DFT results

Cl8Hg2PdRb2 (C2/m) by HSE06 → lattice parameter a 11.66 angstrom, b 7.049 angstrom, lattice parameter c 10.26 angstrom; vs measured: a = 11.462 Å (on the paper's own axes)
Co3Fe6Ni2Pt (Imm2) by PBEsol → lattice parameter a 3.597 angstrom, b 6.936 angstrom, lattice parameter c 10.83 angstrom
D022 vanadium trialuminide, Ce_V, 1 of 9 replaced by PBEsol → lattice parameter a 3.785 angstrom, lattice parameter c 8.388 angstrom, average nearest-neighbor distance at the 12-coordinate dopant site 2.867 angstrom, relative change in mean atomic volume 4.280 %
Co4CuNb (F-43m), Ir_Co, 1 of 16 replaced by r2SCAN → lattice parameter a 6.675 angstrom, average nearest-neighbor distance at the 6-coordinate dopant site 2.455 angstrom, relative change in mean atomic volume 1.966 %
AlMgPdPt (F-43m) by r2SCAN → lattice parameter a 6.185 angstrom, calculated density 9.905 g/cm3, mean NN distance 2.678 angstrom, smallest interatomic separation 2.678 angstrom
YPt2B2C (yttrium platinum borocarbide) (I4/mmm), N_C, dopant: N, 11.1% by r2SCAN → lattice parameter a 3.777 angstrom, lattice parameter c 10.79 angstrom, average nearest-neighbor distance at the 2-coordinate dopant site 1.417 angstrom, relative change in mean atomic volume -0.160 %
Hf5Rh4Zn (P4/mmm), Zr substituting for Hf (site 1 of 3), 1 in 20 by r2SCAN → lattice parameter a 3.313 angstrom, lattice parameter c 15.78 angstrom, average nearest-neighbor distance at the 14-coordinate dopant site 3.017 angstrom, relative change in mean atomic volume 0.122 %
L12 Pt3Ti (Pm-3m), Zn_Ti, 1 of 8 replaced by r2SCAN → lattice parameter a 3.916 angstrom, average nearest-neighbor distance at the 12-coordinate dopant site 2.793 angstrom, relative change in mean atomic volume -0.350 %
Al2Co2IrRhTi2 (P-4m2), Hf_Ti, 1 of 8 replaced by r2SCAN → lattice parameter a 4.248 angstrom, lattice parameter c 6.005 angstrom, average nearest-neighbor distance at the 8-coordinate dopant site 2.651 angstrom, relative change in mean atomic volume 1.303 %
Fr2O4TaTl (Imm2), S_O (5-fold site), dopant: S, 3.12% by HSE06 → lattice parameter a 6.505 angstrom, b 9.321 angstrom, lattice parameter c 7.201 angstrom, mean separation between the doped site and its nearest neighbour (NN) 2.335 angstrom, relative change in mean atomic volume 2.761 %
CsPbCO3F (P-6m2), Sn substituting for Pb, 1 in 6 by r2SCAN → lattice parameter a 5.408 angstrom, lattice parameter c 4.971 angstrom, relative change in mean atomic volume -0.488 %
Co3ScTi2 (P4/mmm), Fe_Co (13-fold site), 1 of 12 replaced by r2SCAN (remark: doubtful) → lattice parameter a 3.023 angstrom, lattice parameter c 9.214 angstrom, average nearest-neighbor distance at the 13-coordinate dopant site 2.772 angstrom, relative change in mean atomic volume -0.104 %
CeCu2LiP2, slab cut parallel to the (11-20) plane, roughly 8 angstroms thick by PBEsol → lattice parameter a 6.637 angstrom, b 6.846 angstrom, mean NN distance 2.426 angstrom, height difference Δz between the highest and lowest atoms 6.058 angstrom
AuY3Zn2 (P-3m1), Cd_Au, 1 of 6 replaced by r2SCAN → lattice parameter a 5.063 angstrom, lattice parameter c 6.202 angstrom, average nearest-neighbor distance at the 8-coordinate dopant site 3.165 angstrom, relative change in mean atomic volume 0.750 %
AuCoIn3 (P3m1) by r2SCAN → lattice parameter a 4.516 angstrom, lattice parameter c 5.531 angstrom
orthorhombic AgCNS, Mg_Ag, 1 of 8 replaced by r2SCAN → lattice parameter a 7.087 angstrom, b 11.17 angstrom, lattice parameter c 4.066 angstrom, mean separation between the doped site and its nearest neighbour (NN) 2.031 angstrom, relative change in mean atomic volume -0.733 %
Fe13Ge3 (Pm-3m), W_Fe (site 2 of 4), 1 of 26 replaced by r2SCAN → lattice parameter a 5.776 angstrom, average nearest-neighbor distance at the 8-coordinate dopant site 2.509 angstrom, relative change in mean atomic volume 0.506 %
C3HfNbW (P3m1), Sc_Hf, 1 of 4 replaced by r2SCAN → lattice parameter a 3.175 angstrom, lattice parameter c 7.758 angstrom, average nearest-neighbor distance at the 6-coordinate dopant site 2.289 angstrom, relative change in mean atomic volume 0.077 %
MoN4Sc3 (P2/c), B_N (next to 1 Mo and 5 Sc), 1 of 16 replaced by r2SCAN → lattice parameter a 5.484 angstrom, b 6.293 angstrom, lattice parameter c 5.417 angstrom, average nearest-neighbor distance at the 6-coordinate dopant site 2.268 angstrom, relative change in mean atomic volume 1.834 %
HfMg3Pd4 (P4/mmm) by r2SCAN → lattice parameter a 3.263 angstrom, lattice parameter c 12.40 angstrom, calculated density 8.516 g/cm3, mean NN distance 2.761 angstrom, smallest interatomic separation 2.744 angstrom
CdO8Zn7 (P3m1), Ga_Cd, 1 of 4 replaced by r2SCAN → lattice parameter a 3.266 angstrom, lattice parameter c 21.12 angstrom, average nearest-neighbor distance at the 4-coordinate dopant site 1.867 angstrom, relative change in mean atomic volume -0.806 %
Mg4NiZn (Fmmm) by r2SCAN → lattice parameter a 8.996 angstrom, b 9.024 angstrom, lattice parameter c 10.89 angstrom
NbRbS3 (Cm), As_S (site 3 of 4), 1 of 18 replaced by PBEsol → lattice parameter a 9.708 angstrom, b 13.81 angstrom, lattice parameter c 6.058 angstrom, relative change in mean atomic volume 0.197 %
AlLaPt4Zn2 (R-3m) by r2SCAN → lattice parameter a 4.294 angstrom, lattice parameter c 26.27 angstrom